Q: What does r2SCAN give for zinc-blende AlP (space group F-43m) (-0.8% biaxial strain in the (111) plane)?
A: The lattice constant a is 5.451 Å, the density is 2.377 g/cm³, the mean distance to the nearest neighbour is 2.358 Å, the shortest distance from P to its first shell of neighbours is 2.358 Å, the longest distance from P to its first shell of neighbours is 2.368 Å and the strain normal to the (111) plane is 0.411 %.
As measured, unstrained AlP (F-43m) has a density of 2.42 g/cm³. As measured, unstrained AlP (sphalerite, F-43m) has a = 5.451 Å (298 K).

Task: estimate the r2SCAN result for Pb3Ge5 (space group Pmm2, orthorhombic).
Answer: lattice constant a 4.233 Å, lattice constant b 8.770 Å, lattice constant c 6.334 Å, density 6.954 g/cm³, mean distance to the nearest neighbour 2.591 Å and mean distance from Ge to its 4 nearest neighbours 2.604 Å

Task: estimate the r2SCAN result for WC-type NbN (-1% uniaxial strain along [11-20]).
Answer: lattice constant a 2.953 Å, lattice constant c 2.880 Å, density 8.220 g/cm³, mean distance to the nearest neighbour 2.224 Å, shortest distance from Nb to its first shell of neighbours 2.224 Å and longest distance from Nb to its first shell of neighbours 2.234 Å
Experimentally, unstrained NbN (WC type, P-6m2) has a = 2.95 Å (Nb-rich limit of homogeneity range). Experimentally, unstrained NbN (fcc, Fm-3m) has a density of 8.47 g/cm³.

Task: estimate the r2SCAN result for Ba2GaNbO6 (space group Fm-3m) (-1.5% biaxial strain in the (111) plane).
Answer: lattice constant a 8.007 Å, density 6.902 g/cm³, mean distance to the nearest neighbour 2.158 Å, shortest distance from Nb to its first shell of neighbours 1.993 Å, longest distance from Nb to its first shell of neighbours 1.993 Å and strain normal to the (111) plane 0.865 %

Q: What does PBEsol give for SnPd2AgMg2 (space group C2/m, monoclinic)?
A: The lattice constant a is 7.874 Å, the lattice constant b is 4.554 Å, the lattice constant c is 5.625 Å, the density is 8.036 g/cm³, the mean distance to the nearest neighbour is 2.783 Å and the mean distance from Pd to its 8 nearest neighbours is 2.792 Å.

Task: estimate the r2SCAN result for AlCaSi (space group Cmcm, orthorhombic).
Answer: lattice constant a 3.886 Å, lattice constant b 11.04 Å, lattice constant c 5.816 Å, density 2.533 g/cm³ and mean distance to the nearest neighbour 2.762 Å

Q: What does HSE06 give for Be2MgSeS2 (space group Cc, monoclinic) (-2.4% uniaxial strain along [001])?
A: The lattice constant a is 6.297 Å, the lattice constant b is 11.31 Å, the lattice constant c is 6.188 Å, the density is 2.926 g/cm³, the mean distance to the nearest neighbour is 2.166 Å and the shortest distance from Mg to its first shell of neighbours is 2.397 Å.

Q: What does r2SCAN give for B3 MgTe?
A: The lattice constant a is 6.461 Å, the density is 3.742 g/cm³, the mean distance to the nearest neighbour is 2.798 Å, the shortest distance from Te to its first shell of neighbours is 2.798 Å and the longest distance from Te to its first shell of neighbours is 2.798 Å.
Experiment gives it a = 6.42 Å (zincblende). Experiment gives MgTe (wurtzite, P63mc) a density of 3.86 g/cm³ (calculated (X-ray) density).

Task: estimate the r2SCAN result for monoclinic HfO2 (at 4 GPa).
Answer: lattice constant a 5.066 Å, lattice constant b 5.179 Å, lattice constant c 5.225 Å, density 10.33 g/cm³, mean distance to the nearest neighbour 2.066 Å and shortest distance from O to its first shell of neighbours 2.037 Å
Experimentally, HfO2 (P21/c) has a = 5.116, b = 5.172, c = 5.295 Å (on the paper's own axes). Experimentally, HfO2 (monoclinic, baddeleyite type, P21/c) at ambient pressure has a density of 10.108 g/cm³ (298 K, X-ray density).

Q: What does r2SCAN give for UK2O4 (space group I4/mmm, tetragonal)?
A: The lattice constant a is 4.340 Å, the lattice constant c is 13.20 Å, the density is 5.078 g/cm³ and the mean distance to the nearest neighbour is 2.212 Å.
In experiments on UK2O4 (I4/mmm), a = 4.332, c = 13.188 Å (powder, 295 K, X-ray diffraction).

Q: What does PBEsol give for HfSc2SrO6 (space group P-3m1, trigonal)?
A: The lattice constant a is 3.581 Å, the lattice constant c is 12.04 Å, the density is 5.614 g/cm³ and the mean distance to the nearest neighbour is 2.065 Å.

Task: estimate the r2SCAN result for orthorhombic AgCNS (space group Pnnm, orthorhombic).
Answer: lattice constant a 6.944 Å, lattice constant b 11.26 Å, lattice constant c 4.143 Å, density 3.403 g/cm³, mean distance to the nearest neighbour 1.543 Å and shortest distance from Ag to its first shell of neighbours 2.186 Å
In experiments on AgCNS (Pnnm), a = 7.043, b = 11.219, c = 4.083 Å (diffraction, on the paper's own axes). In experiments on AgCNS (C2/c), the density is 3.746 g/cm³.